Within PET-OMat-S (machine-learned potential), orthorhombic Fe5Ag3PtNi in Pmm2 is found to have a volume of 14.0 Å³ per atom.
Within GGA-PBEsol, tetragonal La4YSe5 in I4/m is found to have a volume of 26.4 Å³ per atom.
Within r²SCAN, tetragonal Hf3Ti3Ni4Zn2 in I4/mmm is found to have a volume of 15.2 Å³ per atom.
Within r²SCAN, monoclinic CdIn2SnAs3P in Cm is found to have a volume of 27.7 Å³ per atom.
Experiment gives SiS2 (I-42d) a volume of 21.34 Å³/atom (diffraction). CdI2-type SiS2 in P-3m1 was studied in rVV10, where its volume equals 18.7 Å³ per atom.
Within r²SCAN, tetragonal SrZnBiSb in I4/mmm is found to have a volume of 29.1 Å³ per atom.
monoclinic Tl4ZrTe4 in C2/m was studied in HSE, where its volume equals 35.5 Å³ per atom.
monoclinic La2NiPdZn in Cm was studied in r²SCAN, where its volume equals 21.7 Å³ per atom.